Comparing methods with experiment: C11

omega-phase Ti
- calculated, DFT-PBEsol: 205.9 GPa
- calculated, DFT (r2SCAN): 210.4 GPa
- calculated, DFT-PBE: 195.9 GPa
- lab: 178.9 GPa (300 K, measured polycrystal stiffness)

HoVO4 (I41/amd)
- calculated, DFT-PBEsol: 262 GPa
- calculated, PBE0: 258 GPa
- calculated, DFT-PBE: 235 GPa
- lab: 246.4 GPa

spinel NiCr2O4 (Fd-3m)
- calculated, PBE0: 260 GPa
- calculated, hybrid DFT (HSE06): 260 GPa
- calculated, DFT-PBE: 200 GPa
- lab: 252 GPa (spinel)

YIG (Y3Fe5O12)
- calculated, DFT (r2SCAN): 267 GPa
- calculated, PBE0: 271 GPa
- calculated, hybrid DFT (HSE06): 270 GPa
- lab: 269 GPa (single crystal)

hcp Y (P63/mmc)
- calculated, PBE0: 89.3 GPa
- calculated, DFT-PBEsol: 76.91 GPa
- calculated, hybrid DFT (HSE06): 86 GPa
- lab: 77.9 GPa (295 K, measured values compiled by Hearmon)

CuCrO2 (R-3m)
- calculated, DFT (LDA): 165 GPa
- calculated, DFT-PBEsol: 187 GPa
- calculated, DFT-PBE: 194 GPa
- lab: 242 GPa (experimental value quoted from Aktas et al.)

geversite (PtSb2)
- calculated, DFT-PBEsol: 235.7 GPa
- calculated, hybrid DFT (HSE06): 259 GPa
- calculated, DFT-PBE: 207.2 GPa
- lab: 260 GPa (pyrite, single crystal, 298 K, ultrasonic pulse-echo)

Pb5Ge3O11 (P3)
- calculated, DFT (LDA): 70.2 GPa
- calculated, hybrid DFT (HSE06): 63.3 GPa
- calculated, PBE0: 64.1 GPa
- lab: 67.8 GPa (298 K, ultrasonic pulse superposition)

tetragonal BaTiO3 (P4mm)
- calculated, HSE06+D3: 330 GPa
- lab: 211 GPa (Brillouin scattering)
- lab: 243 GPa (tetragonal, single crystal, constant electric field)
- lab: 222 GPa

tetragonal WSi2
- calculated, PBE0: 478 GPa
- calculated, DFT (LDA): 456 GPa
- calculated, DFT (r2SCAN): 452 GPa
- lab: 442.8 GPa

MgCu2-type GdAl2
- calculated, PBE0: 183 GPa
- calculated, DFT (LDA): 180 GPa
- calculated, DFT (r2SCAN): 177 GPa
- lab: 161 GPa
- lab: 169.3 GPa (4 K, measured elastic constants)

urea phase I (CH4ON2)
- calculated, r2SCAN+rVV10: 19.4 GPa
- lab: 11.7 GPa (293 K, adiabatic constants)

alpha-Sn
- calculated, hybrid DFT (HSE06): 69.5 GPa
- calculated, DFT (LDA): 72.09 GPa
- calculated, DFT-PBE: 55.04 GPa
- lab: 69 GPa (gray tin, 300 K)
- lab: 69.1 GPa (α (diamond cubic))
- lab: 70 GPa (inelastic neutron scattering data)

vacancy-ordered double perovskite Rb2SnBr6
- calculated, DFT-PBE: 13.68 GPa
- calculated, PET-OMat-S+D3(BJ) (machine-learned potential): 20.45 GPa
- calculated, DFT-PBEsol: 18.81 GPa
- lab: 19 GPa (Brillouin scattering / ultrasonics)

CeRhIn5 (P4/mmm)
- calculated, optB88-vdW: 125 GPa
- calculated, DFT-PBEsol: 149 GPa
- calculated, DFT (LDA): 158 GPa
- lab: 146.7 GPa (tetragonal HoCoGa5 type, single crystal, 300 K, resonant ultrasound spectroscopy)

HoB6 (Pm-3m)
- calculated, DFT (r2SCAN): 485 GPa
- lab: 470 GPa (single crystal, 200 K, ultrasonic)